Simulation summary

GGA-PBEsol predicts that HfCu2BaTe4 (No. 23) has a hole conductivity effective mass (directional harmonic mean) of 0.408 m0.

WC gives Cs3FrBr4 (No. 65) a theoretical direct band gap of 4.175 eV.

DSH gives ZnBaOS (No. 63) a theoretical band gap of 4.12 eV. When ZnBaOS (Cmcm) is measured, the band gap is 3.9 eV (powder, diffuse reflectance).

MACE-MPA-0 (machine-learned potential) gives Cd3BeSTe3 (No. 156) a softest optical mode frequency at q = 0 (negative if unstable) of -188.3 cm^-1.